Q: What does DFT (r2SCAN) give for ZnPtTeO6 in P42nm?
A: The Fröhlich α (electrons) is 0.769, the electron polaron binding energy is 50 meV, the electron-polaron mass m_pol is 0.54 m0, the hole polaron coupling constant (Froehlich alpha) is 2.68, the polaronic binding energy of a hole is 178 meV and the hole polaron effective mass is 8.8 m0.

Q: What does HSE06 + SOC give for electron carriers in CdZnGe2As4 in I-4?
A: The S (600 K, doping 1e+18 cm⁻³) is -220 uV/K and the S (600 K, doping 1e+19 cm⁻³) is -92 uV/K.

Q: What does r²SCAN + SOC give for p-type carriers in AgScCr2O8 in I-4m2 (remark: The undoped crystal's own electrons and holes change the coefficient by 10 μV/K or more up to 10¹⁸ per cm³ at 600 K and up to 10¹⁹ at 900 K, and the second set's often at heavier doping and lower temperature too. Those values, of which some even have their sign reversed, hang on the gap, and on giving electrons and holes the same relaxation time. r2SCAN usually makes a gap too narrow. HSE06 gives these bands a gap of 1.73 eV)?
A: The S (600 K, doping 1e+18 cm⁻³) is 650 uV/K, the S (600 K, doping 1e+19 cm⁻³) is 510 uV/K, the S (600 K, doping 1e+20 cm⁻³) is 315 uV/K and the S (600 K, doping 1e+21 cm⁻³) is 132 uV/K.

Q: What does DFT (r2SCAN) give for Gd2CCl in R-3m?
A: The minimum Gd–C interatomic distance is 2.50 Å and the minimum Gd–Cl interatomic distance is 3.02 Å.

Q: What does DFT (r2SCAN) give for α-SrGe(PO4)2?
A: The computed E_g (direct) is 5.48 eV.

Q: What does DFT (r2SCAN) give for Ba(BF4)2 in C2/m?
A: The 1D u_rms(Ba) at 298 K is 0.112 Å, the 1D u_rms(B) at 298 K is 0.115 Å and the 1D u_rms(F) at 298 K is 0.157 Å.

Task: estimate the DFT (r2SCAN) result for RhBO3 in R-3c.
Answer: highest polar LO phonon frequency 1330 cm⁻¹

Q: What does HSE06 + SOC give for electron carriers in Na3RuH7 in P42/mnm?
A: The S (300 K, doping 1e+18 cm⁻³) is -555 uV/K, the S (300 K, doping 1e+19 cm⁻³) is -358 uV/K, the S (300 K, doping 1e+20 cm⁻³) is -168 uV/K and the S (300 K, doping 1e+21 cm⁻³) is -34 uV/K.

Q: What does DFT (r2SCAN) give for Cu2GaAlSe4 in I-42m (at 300 K)?
A: The force from third-order IFCs as % of that from second-order IFCs at classical thermal displacements is 21, the percent 4-phonon contribution to τ⁻¹ of heat-carrying phonons is 16 and the coherence contribution to lattice thermal conductivity in percent is 2.

Q: What does DFT (r2SCAN) give for La2CrO2Se2 in P-1 (calculated at 300 K)?
A: The median mean free path of heat-carrying phonons is 14 nm, the median group velocity of heat-carrying phonons is 2.2 km s⁻¹ and the median heat-carrier lifetime is 6.5 ps.

Q: What does DFT (r2SCAN) give for η2-CuAl?
A: The percent change in lattice parameter a per 1% change in volume is 0.38, the Δb/b (%) per 1% ΔV/V is 0.30 and the percent c-axis strain at 1% volumetric strain is 0.40.

Q: What does r²SCAN+rVV10 and r²SCAN give for 3R-MoS2 in R3m?
A: The piezoelectric stress coefficient e_33 maximized over crystal orientation is 0.53 C/m2, the maximum longitudinal piezoelectric strain coefficient is 3.1 pC/N, the maximum shear piezoelectric response d_shear is 6.2 pC/N, the hydrostatic d coefficient magnitude is 1.9 pC/N, the longitudinal piezoelectric g constant maximised over direction is 38.0 mV m/N and the maximum piezoelectric coupling k² for the thickness mode is 0.9 %.

Task: estimate the DFT (r2SCAN) result for Cs2SrP2O7 in C2/c.
Answer: highest polar LO phonon frequency 1185 cm⁻¹

Task: estimate the PBEsol + SOC result for TlBi2 in P6/mmm.
Answer: ħΩ_p 6.3 eV, rms Fermi velocity 0.96 ×10⁶ m/s, sum of the spin-up and spin-down DOS at the Fermi energy 0.51 per eV per atom, electron-phonon coupling strength 1.56, λ_tr 1.60 and phonon energy at which the cumulative transport electron-phonon coupling reaches half its total 4.3 meV
Measurements on TlBi2 (P6/mmm) find an electron–phonon coupling constant of 1.63 (tunnelling).

Q: What does DFT (r2SCAN) give for SrAlSiN3 in P21?
A: The constant-volume specific heat (Cv, 298 K) is 0.531 kJ/(kg K).

Task: estimate the r²SCAN+rVV10 result for Ba2LaMnSe5 in Cmc21 (at 300 K).
Answer: κ_L along a in a single 100 nm grain 1.7 W/mK, b-axis lattice thermal conductivity of a single 100 nm grain 0.40 W/mK and lattice thermal conductivity along the c axis within a single 100 nm grain 0.61 W/mK

Task: estimate the DFT (r2SCAN) result for alpha-HC(NH2)2SnI3 in Amm2 (remark: has imaginary modes).
Answer: optical permittivity ε_opt 6.44, index of refraction 2.54, birefringence δ 0.120, optical reflectivity at photon energies below E_g 0.189, high-frequency polarizability α_∞ 39.6 Å³ per formula unit and highest polar LO phonon frequency 3633 cm⁻¹
Experiment gives HC(NH2)2SnI3 (Amm2) an electronic permittivity of 8 (film, doped, Drude-Lorentz fit of mid-infrared reflectance near 1710 cm-1).

Q: What does DFT (r2SCAN) give for olivine-type MgAl2S4?
A: The wavenumber of the most intense infrared band is 302 cm⁻¹, the intensity of the strongest IR band is 575 km/mol, the total intensity of the IR-active modes is 3884 km/mol and the highest polar LO phonon frequency is 541 cm⁻¹.

Task: estimate the DFT (r2SCAN) result for Ca3BN3 in P4/mmm.
Answer: constant-volume specific heat (Cv, 298 K) 0.765 kJ/(kg K)

Q: What does hybrid DFT (HSE06) give for MgMnF6 in R-3?
A: The optical permittivity ε_opt is 2.38, the index of refraction is 1.54, the birefringence δ is 0.008, the optical reflectivity at photon energies below E_g is 0.046 and the high-frequency polarizability α_∞ is 7.06 Å³ per formula unit.

Task: estimate the DFT (r2SCAN) result for ordered W0.75Mo0.25Se2 in P-6m2.
Answer: hole effective mass in the Fröhlich model 1.0 m0 and electron Fröhlich mass 0.61 m0

Task: estimate the r²SCAN + SOC result for spinel MgRh2O4 in Fd-3m (remark: The undoped crystal's own electrons and holes change the coefficient by 10 μV/K or more up to 10¹⁸ per cm³ at 900 K, and the second set's often at heavier doping and lower temperature too. Those values hang on the gap, and on giving electrons and holes the same relaxation time. r2SCAN usually makes a gap too narrow. HSE06 gives these bands a gap of 3.12 eV; The holes are so heavy that they may hop rather than move in bands, which the calculation assumes).
Answer: undoped electrical conductivity over relaxation time at 900 K 0.0026 ×10¹⁸ per Ω m s

Q: What does r²SCAN+rVV10 give for TlGdTe2 in R-3m (calculated at 300 K)?
A: The 50% thermal conductivity accumulation frequency at 100 nm grain size is 32 cm⁻¹ and the 90% thermal conductivity accumulation frequency at 100 nm grain size is 118 cm⁻¹.

Q: What does r²SCAN + SOC give for p-type carriers in Ca2SnO4 in Pbam?
A: The S (900 K, doping 1e+18 cm⁻³) is 891 uV/K, the S (900 K, doping 1e+19 cm⁻³) is 692 uV/K, the S (900 K, doping 1e+20 cm⁻³) is 494 uV/K and the S (900 K, doping 1e+21 cm⁻³) is 296 uV/K.

Q: What does DFT (r2SCAN) give for Cu2MgO4 in R3m?
A: The 1D u_rms(Cu) at 0 K is 0.037 Å, the 1D u_rms(Mg) at 0 K is 0.049 Å and the 1D u_rms(O) at 0 K is 0.054 Å.

Task: estimate the DFT (r2SCAN) result for CaLaAl3O7 in Cmm2.
Answer: largest thickness-shear coupling k² 5.1 %, highest transverse thin-film piezoelectric coefficient e_31,f 0.69 C/m2 and maximum piezoelectric energy-harvesting figure of merit (FOM) 4.3 GPa

Q: What does hybrid DFT (HSE06) give for MgScGaO4 in Imma?
A: The optical permittivity ε_opt is 3.53, the index of refraction is 1.88, the birefringence δ is 0.026, the optical reflectivity at photon energies below E_g is 0.093 and the high-frequency polarizability α_∞ is 8.32 Å³ per formula unit.

Q: What does r²SCAN+rVV10 give for VW3Se8 in P-6m2 (calculated at 600 K)?
A: The phonon frequency below which 50% of the heat is carried is 70 cm⁻¹ and the phonon frequency below which 90% of the heat is carried is 112 cm⁻¹.

Q: What does r²SCAN+rVV10 give for Fr2NaCmBr6 in Fm-3m (remark: without LO-TO splitting)?
A: The ω_max(Γ) is 185 cm⁻¹.

Task: estimate the DFT (r2SCAN) result for Sr2ZnHfS5 in Cmc21.
Answer: piezoelectric stress coefficient e_33 maximized over crystal orientation 0.53 C/m2, maximum longitudinal piezoelectric strain coefficient 8.6 pC/N, maximum shear piezoelectric response d_shear 8.0 pC/N, hydrostatic d coefficient magnitude 6.8 pC/N, longitudinal piezoelectric g constant maximised over direction 57.9 mV m/N and maximum piezoelectric coupling k² for the thickness mode 2.8 %

Task: estimate the r²SCAN + SOC result for holes in Ba3Sn2O7 in I4/mmm.
Answer: S (900 K, doping 1e+18 cm⁻³) 860 uV/K, S (900 K, doping 1e+19 cm⁻³) 662 uV/K, S (900 K, doping 1e+20 cm⁻³) 464 uV/K and S (900 K, doping 1e+21 cm⁻³) 267 uV/K

Q: What does DFT (r2SCAN) give for BaCaSn2O6 in Pmn21?
A: The optical permittivity ε_opt is 4.18, the ionic permittivity is 12.4, the index of refraction is 2.04, the birefringence δ is 0.008, the optical reflectivity at photon energies below E_g is 0.118 and the high-frequency polarizability α_∞ is 16.4 Å³ per formula unit.